Simulation summary

[HSEsol] hafnium(IV) carbide [P63mc], Bi atom occupying a Hf lattice site (5-fold site), 1 out of 16 (remark: doubtful): M_tot per cell = 0.500 μ_B, largest atomic spin magnetic moment = 0.026 μ_B
[r2SCAN] yttrium hexaboride [Pm-3m] (remark: doubtful): electronic DOS in a window of about ±0.4 eV centered on the Fermi energy = 0.121 states/eV per atom
[r2SCAN+D3(BJ)] In2 Se1 Te1 [Cm], free-standing 2D crystal, 1-layer (remark: doubtful): ionization potential = 5.85 eV
[PW91] Mo1 Ru1 [P-6m2]: computed Eg = 0.00 eV [observed: Mo0.5Ru0.5 (alloy): band gap 0 eV (a metal, no gap)]
[PET-OMat-S (machine-learned potential)] stannous sulfide [Pnma]: atomic volume = 25.7 Å3/atom [observed: volume 24.54 Å³/atom (diffraction)]
[PBEsol] Bi1 O3 Pb1 S3 Sb1 [P1] (remark: doubtful: the gap is so narrow that the bands may be inverted): electron effective mass = 0.41 m_0
[r2SCAN] Ge1 Pd1 Ru1 Si1 [P21], (100) surface plane, 14.4-Å-thick slab: electronic DOS in a window of about ±0.2 eV centered on the Fermi energy = 0.280 states/eV per atom
[ADP (force field)] Nb [Im-3m], (111) surface, 10.5 Å film: E_surf = 2.04 J m-2 [observed: Nb (Im-3m): mean surface energy 2.1 J/m² (high temperature, printed temperature unit doubtful)]
[PBEsol+D3] gallium sesquitelluride [Cc] (remark: doubtful: it includes the strain energy of another functional's geometry): E_form = -0.25 eV/atom [observed: Ga2Te3 (α, F-43m): formation enthalpy -239 kJ/mol]
[PBEsol] purple plague (AuAl2) [Fm-3m]: electronic DOS in a window of about ±0.4 eV centered on the Fermi energy = 0.302 states/eV per atom
[PBEsol] aluminium orthophosphate [I-4], (100) surface plane, 7.6-Å-thick slab: electron affinity χ = 4.71 eV
[r2SCAN+D3(BJ)] Ga2 Se1 Te1 [R3m], free-standing 2D crystal, 3L (remark: doubtful): electron affinity χ = 4.84 eV